DFT results

Co₂As₂O₇ (C2/m) (pressurized to 15 GPa) was studied in PBEsol0, where its calculated VBM–CBM gap equals 4.4 eV.
ordered Mg₀.₂₅Zn₀.₇₅S₀.₅Te₀.₅ (C2) was studied in PBEsol, where its lowest zone-centre optic mode frequency (negative when imaginary) equals 63.96 cm⁻¹.
MnPd₂In (Fm3̄m) (pressurized to 2.5 GPa) was studied in PET-OMat-S (machine-learned potential) (remark: without LO-TO splitting), where its highest-frequency Γ mode without LO–TO splitting equals 181 cm⁻¹.
SrMg₂Bi₂ (I4/mmm) (-1% (001) biaxial strain) was studied in r2SCAN, where its calculated VBM–CBM gap equals 0.5 eV.
NiAl₂ (P6̄2m) (at the lattice parameters of IrAl₂) was studied in r2SCAN, where its average DOS within approximately ±0.2 eV of the Fermi level equals 0.376 states/eV per atom.
Within r2SCAN, Ti₂PdAu₃ (P4mm) (at the lattice parameters of Zr₂PdAu₃) is found to have a lowest zone-centre optic mode frequency (negative when imaginary) of 38.66 cm⁻¹.
Within DD-r²SCANH, Sr₄AsBiO (I4mm) (at the lattice parameters of Sr₄PBiO) is found to have a calculated VBM–CBM gap of 2.1 eV.
VB₂ (R3̄m) (ε_[0001] = +0.8%, uniaxial) was studied in r2SCAN, where its volume equals 8 Å3/atom. Measurements on unstrained VB2 (P6/mmm) find a volume of 7.82 Å³/atom (diffraction).
Within MACE-MPA-0 (machine-learned potential), Cs₃La₃TeS₅ (Cm) is found to have a volume of 35 Å3/atom.
Ti4Fe (I4/m) was studied in AM05, where its volume equals 15 Å3/atom.
MgCdZn2Se4 (Amm2) was studied in PBEsol (remark: doubtful), where its mean electronic dielectric constant ε∞ equals 6.790 and its isotropically averaged refractive index n(λ → ∞) equals 2.606.
Within vdW-DF-cx, Mn₂FeSi (P4/mmm) is found to have a ΔHf of -0.3 eV atom⁻¹.
FePd2Pt (P4/mmm) was studied in HSE12, where its net magnetic moment μ equals 1.2 Bohr magnetons per atom.
Within r2SCAN, Sr₂IrRhIn₄ (Amm2) (remark: without LO-TO splitting) is found to have a highest-frequency Γ mode without LO–TO splitting of 159 cm⁻¹.
ordered WAl₀.₅Ga₀.₅S₄ (Cm) was studied in r2SCAN, where its volume equals 19 Å3/atom.
PtAg₅ (P4/mmm) was studied in mBEEF, where its volume equals 17 Å3/atom.
Within N12, TaSi₂C₃ (P3m1) is found to have a volume of 11 Å3/atom.
Within r²SCAN+rVV10, HfIr₂In (Fm3̄m) is found to have a volume of 17 Å3/atom.
TiNb₅N₆ (P6̄2m) was studied in PET-OMat-S (machine-learned potential), where its bulk modulus K equals 309 GPa.
Nb6Mn4AgPd (I4/mmm) was studied in optB86b-vdW, where its ΔHf equals -0.1 eV atom⁻¹.
CuAl (P4/mmm) was studied in BEEF-vdW, where its average DOS within approximately ±0.2 eV of the Fermi level equals 0.320 states/eV per atom and its ⟨vF⟩ equals 9.107 10⁵ m/s.
Within PBEsol+DMFT, TiSi₃C₄ (P3m1) (ε_[0001] = +0.8%, uniaxial) is found to have a largest persistent d-electron local moment in the paramagnet of 0.000 μ_B and a maximum short-time (τ = 0) d-shell moment of 1.468 μ_B.
MgGeZn₂O₄ (Pmm2) was studied in B1WC, where its calculated VBM–CBM gap equals 2.7 eV.
CdI2-type SiS₂ (P3̄m1) was studied in HSE06+BSE, where its ground-state direct-exciton binding energy equals 0.341 eV.
TaRh (Pnma) was studied in LDA (remark: doubtful: it includes the strain energy of another functional's geometry), where its ΔHf equals -0.4 eV atom⁻¹.
Within PBEsol, chalcopyrite GaP₀.₅As₀.₅ (I4̄2d) is found to have a calculated Eg^dir of 1.099 eV. When GaP0.5As0.5 (alloy, F-43m) is measured, the smallest direct gap is 2.04 eV (polycrystal, 1e+17 carriers per cm³, 300 K, electroreflectance).
K₂NaAuO (P4/mmm) was studied in SevenNet-l3i5+D3(BJ) (machine-learned potential), where its lowest zone-centre optic mode frequency (negative when imaginary) equals 41.63 cm⁻¹.
Within r²SCAN+rVV10, SnTe (R3̄m) (-0.75% (0001) biaxial strain) is found to have an E(ε) − E(0) of 0.928 meV per atom and an average in-plane normal stress (+ tensile, − compressive) of -0.600 GPa.
MgGeO₂ (P6₃mc) was studied in LDA, where its ΔHf equals -1.9 eV atom⁻¹.
TiPdCuAu (I4̄m2) was studied in PBEsol, where its volume equals 14 Å3/atom.
Within PBEsol, Ga₂AsPS₆Se₂ (P1) is found to have a volume of 23 Å3/atom.
Within PET-MAD-S 1.6 (machine-learned potential), Mg4Te3S (P-43m) is found to have a ΔHf of -1.2 eV atom⁻¹.